First-principles data

GeS, sheet by HSE06@PBE -> calculated smallest direct gap 2.607 eV
ordered Si0.5Ge0.5C [No. 187], ε_biax = -0.75% in the (10-10) plane by GFN1-xTB (tight binding) -> calculated smallest direct gap 2.142 eV
Mg2AsI [P3m1] by LDA -> calculated smallest direct gap 1.477 eV
AlB5N6 [No. 189] by HSE06 -> calculated smallest direct gap 4.738 eV
β-Si3N4, relaxed from P63 by vdW-DF-cx -> calculated smallest direct gap 4.395 eV; vs lab value: Si3N4 (γ, spinel, Fd-3m): band gap 5.05 eV
In2AsAlN4 [No. 6] by HSE06@PBE -> calculated smallest direct gap 1.192 eV
β-PtO2 [Pnnm], +1.2% biaxial strain in the (001) plane by r2SCAN -> calculated smallest direct gap 1.069 eV
ordered In0.5Ga0.5S, 2D sheet, εxx = +1%, other strain components zero, x ∥ shortest lattice vector by PBE0@PBE -> calculated smallest direct gap 3.382 eV
CrK2O4 [No. 63], constrained to the Ag2CrO4 lattice by PBE -> calculated smallest direct gap 2.888 eV
PbCsCl3 [No. 62] by LDA -> calculated smallest direct gap 3.222 eV
InAlPSb [Pmm2], +0.75% biaxial strain in the (010) plane by HSE06 -> calculated smallest direct gap 0.843 eV
Ga2Sc3YN6 [No. 25] by PBE -> calculated smallest direct gap 0.882 eV
AuTeI [No. 14], ε_biax = +3% in the (010) plane by PBE0@PBE -> calculated smallest direct gap 2.108 eV; vs lab value: unstrained AuTeI (P21/c): optical gap 0.9 eV (approximate value, spectral reflectance)
GaInPAs [No. 156] by GLLB-SC -> calculated smallest direct gap 0.554 eV
cassiterite (SnO2) by HSE06 -> calculated smallest direct gap 2.403 eV; vs lab value: band gap 3.6 eV (tetragonal)
2H-CuInO2 [P63/mmc], -2.4% biaxial strain in the (0001) plane by PBE0 -> calculated smallest direct gap 3.473 eV
h-BN [No. 194], +2.4% uniaxial strain parallel to [11-20] by LDA (VWN) -> calculated smallest direct gap 3.327 eV; vs lab value: BN (hexagonal (layered), P63/mmc): smallest direct gap 6.42 eV (film, 300 K, photocurrent excitation spectroscopy)
ZrNCl, 2D sheet, +2.4% in-plane biaxial strain by WC -> calculated smallest direct gap 1.528 eV
NbLaO4 [No. 13], constrained to the YNbO4 lattice by HSEsol -> calculated smallest direct gap 5.325 eV; vs lab value: NbLaO4 (C2/c): optical gap 4.35 eV (from a fit that allows for excitons, at an unstated temperature, by diffuse reflectance, on a powder)
ordered Mg0.75Zn0.25O [No. 156] by r2SCAN -> calculated smallest direct gap 2.690 eV
Zn4MgCaAs4 [No. 10], +1.5% [100]/[010] shear strain by mBJ -> calculated smallest direct gap 0.941 eV
SiP2O7 [P63/m], -1.5% biaxial strain in the (0001) plane by HSE06@PBE -> calculated smallest direct gap 8.239 eV
rock-salt NaBr [No. 225], ε_biax = +1.5% in the (111) plane by r²SCAN+D3(BJ) -> calculated smallest direct gap 4.942 eV; vs lab value: unstrained NaBr (rock-salt, Fm-3m): band gap 7.5 eV (approximate)
Sn2TiS3Se3 [No. 156] by HSE06 -> calculated smallest direct gap 1.072 eV
YAgO2 [P63/mmc], +3.6% biaxial strain in the (0001) plane, other dimensions held by PBE -> calculated smallest direct gap 2.547 eV
ZnSiN2 [No. 160] by GW (G0W0@PBEsol) -> calculated smallest direct gap 2.014 eV
SnSi2 [No. 12] by PBEsol+SOC (remark: doubtful: the gap is so narrow that the bands may be crossed or inverted) -> calculated smallest direct gap 0.457 eV
TiSSe [P3m1], on the lattice of SnSSe by PBE+D3(BJ) -> calculated smallest direct gap 0.213 eV
SiBr4 [No. 14], 0.5 GPa by PBE0@PBE -> calculated smallest direct gap 6.226 eV
Y2Se3 [R-3m] by PBE+D3(BJ) -> calculated smallest direct gap 2.136 eV
Sn2PbBaO6 [No. 123] by PBEsol -> calculated smallest direct gap 1.876 eV
wurtzite AlSb [P63mc] by B3LYP -> calculated smallest direct gap 2.220 eV; vs lab value: AlSb (phase not stated): smallest direct gap 2.3 eV (0 K, at zone centre)